{"compound": "CaLaS2F", "space_group": "P4/nmm", "method": "DFT (r2SCAN)", "remark": "without LO-TO splitting", "highest optical phonon frequency at Γ [cm-1]": 394}
{"compound": "InAlSe2Te", "space_group": "Cm", "method": "HSE06+D3(BJ)", "remark": "without LO-TO splitting", "highest optical phonon frequency at Γ [cm-1]": 334}
{"compound": "MoN", "space_group": "P63/mmc", "system": "-0.5% uniaxial strain along [0001]", "method": "hybrid DFT (HSE06)", "remark": "without LO-TO splitting", "highest optical phonon frequency at Γ [cm-1]": 643}
{"compound": "Mg2ZnO3", "space_group": "Cmcm", "method": "DFT (PBEsol)", "remark": "without LO-TO splitting", "highest optical phonon frequency at Γ [cm-1]": 538}
{"compound": "TiVW2N4", "space_group": "Pmm2", "method": "MACE-MPA-0 (machine-learned potential)", "remark": "without LO-TO splitting", "highest optical phonon frequency at Γ [cm-1]": 583}
{"compound": "Ti4Zn", "space_group": "I4/mmm", "system": "-2.4% biaxial strain in the (100) plane", "method": "DFT (PBEsol)", "remark": "without LO-TO splitting", "highest optical phonon frequency at Γ [cm-1]": 282}
{"compound": "baddeleyite-type TaNO", "system": "(010) plane strained biaxially by +0.8%", "method": "DFT (PBEsol)", "remark": "without LO-TO splitting", "highest optical phonon frequency at Γ [cm-1]": 823, "experimental value": "unstrained TaNO (P21/c): highest zone-centre phonon = 835 cm⁻¹ (powder, Raman at ambient conditions)"}
{"compound": "TiVTaS6", "space_group": "P3m1", "method": "r2SCAN+D3(BJ)", "remark": "without LO-TO splitting", "highest optical phonon frequency at Γ [cm-1]": 415}
{"compound": "TaMoS3Te", "space_group": "P3m1", "method": "rev-vdW-DF2", "remark": "without LO-TO splitting", "highest optical phonon frequency at Γ [cm-1]": 388}
{"compound": "indium(III) antimonide-I", "system": "under uniaxial strain of +2% in the [110] direction, other dimensions fixed", "method": "DFT (r2SCAN)", "remark": "without LO-TO splitting", "highest optical phonon frequency at Γ [cm-1]": 171, "experimental value": "unstrained InSb (F-43m): highest zone-centre phonon = 184.8 cm⁻¹"}
{"compound": "Ca3GaO", "space_group": "Pm-3m", "system": "(001) plane strained biaxially by +1.6%, remaining dimensions unchanged", "method": "DFT (r2SCAN)", "remark": "without LO-TO splitting", "highest optical phonon frequency at Γ [cm-1]": 306}
{"compound": "Ti2FeIr2PdAl2", "space_group": "P-4m2", "system": "-2% biaxial strain in the (001) plane", "method": "SevenNet-l3i5 (machine-learned potential)", "remark": "without LO-TO splitting", "highest optical phonon frequency at Γ [cm-1]": 303}